Simulation summary

Compound  Symmetry  System  Theory  Remark  Result  measured
Hf2NTi  Cmmm  -  HSE06 hybrid DFT  -  theoretical band-gap energy 0.00 eV  -
In3Ag2Co2Sb3  P3m1  at 8 GPa  GGA-PBEsol  -  volume per atom 19.1 Å³ per atom  -
In2Mg5Pd  I4/mmm  +0.5% equibiaxial strain in (001)  mBEEF  -  volume per atom 20.1 Å³ per atom  -
Na2SbTe4Y  P2/m  -  MACE-MPA-0 (machine-learned potential)  -  bulk modulus B 24 GPa  -
LiNaS4Ta2  P-3m1  -  PET-OMAD-S (machine-learned potential)  -  formation energy per atom -1.32 eV/atom  -
TiSe2  R-3m  +0.8% biaxial strain in the (0001) plane  rev-vdW-DF2  -  mean magnitude of the group velocity on the Fermi surface 3.690 10⁵ m/s; ΔE vs. the undeformed cell 0.930 meV per atom; average of the two in-plane principal stresses (tension taken as positive) 0.900 GPa  -
F6InV  Fm-3m  with the lattice vectors of LuVF6  r2SCAN meta-GGA  -  average distance from each atom to its closest neighbor 1.983 Å; average of the 6 shortest interatomic distances from the In site 2.104 Å  -
cubic Pt3Zr  -  -  GGA-PBEsol  doubtful  mean magnitude of the group velocity on the Fermi surface 3.804 10⁵ m/s  -
C13H17F2N5O2Pt  P-1  -  DFT-LDA  doubtful: it includes the strain energy of another functional's geometry  formation energy per atom -0.38 eV/atom  -
AlAs3In2  Cmcm  -  DFT-LDA  -  DOS near EF (about ±0.4 eV) 0.460 states/eV per atom  -
AlAs7Ga6InSb  Cm  -  r2SCAN meta-GGA  -  volume per atom 24.1 Å³ per atom  -
Bi2NaO6Ta  R3  R3 ordered phase, 50% dissimilar pairs  HSE06 hybrid DFT  -  theoretical band-gap energy 3.87 eV  -
ZrTa2Al4  I4/mmm  -  HSE06 hybrid DFT  doubtful: it includes the strain energy of another functional's geometry  formation energy per atom -0.45 eV/atom  -
ScZn3AlO6  R3m  -  HSE06 hybrid DFT  -  theoretical direct band gap 3.876 eV  -
Zn6SnSSe6  R3m  -  GGA-PBEsol  -  volume per atom 23.5 Å³ per atom  -
MnFeNi4Ga2  P4/mmm  +1% uniaxial strain along [001]  r2SCAN meta-GGA  -  magnetic moment per atom 1.11 μ_B/atom  -
Al8As3Sb5  R3m  R3m ordered phase, 25% dissimilar pairs  HSE06 hybrid DFT  -  unit-cell parameter a 4.233 Å; c 83.03 Å; ρ 4.057 g/cm3; average distance from each atom to its closest neighbor 2.555 Å  -
AcCl4K  Imma  -  MACE-MPA-0 (machine-learned potential)  -  Hill-averaged shear modulus GH 10.65 GPa; Young's modulus E in the Hill approximation 27.54 GPa; frequency of the highest optical mode at Γ in the computed cell 243.1 1/cm; ΔE relative to the P4/mmm configuration 14.62 meV per atom; Hill-averaged Poisson ratio 0.292; longitudinal sound speed in the polycrystalline material 3.224 km s⁻¹  -
Ta2B (ditantalum boride)  I4/mcm  uniaxially strained by -1.5% along [100]  r²SCAN-L  -  DOS near EF (about ±0.2 eV) 0.456 states/eV per atom  -
Mn2NiSi  I4/mmm  -  DFT-LDA  -  elastic stiffness c13 208.0 GPa; elastic stiffness c33 329.4 GPa; elastic stiffness c44 145.6 GPa; maximum atom-resolved spin moment 2.436 μ_B; MAE per atom (> 0 for easy axis) -0.024 meV per atom; uniaxial magnetocrystalline anisotropy constant Ku (positive for easy axis) -0.369 MJ/m³  -
Fr2NaLiSe2  P-4m2  -3% uniaxial strain along [100]  r2SCAN meta-GGA  -  theoretical band-gap energy 2.35 eV  -
AlAsSSi  P3m1  -  rev-vdW-DF2  -  volume per atom 22.6 Å³ per atom  -
Be2Ge  Fm-3m  -  rSCAN  -  DOS near EF (about ±0.2 eV) 0.073 states/eV per atom  -
C3S8  P-1  -  r²SCAN+D3(BJ)  -  unit-cell parameter a 4.342 Å; lattice constant b 9.111 Å; c 11.74 Å; ρ 2.154 g/cm3; average distance from each atom to its closest neighbor 1.744 Å; distance from sulfur to the closest atom in its first coordination shell 1.646 Å  a = 4.42, b = 9.136, c = 11.762 Å (X-ray diffraction, on the paper's own axes)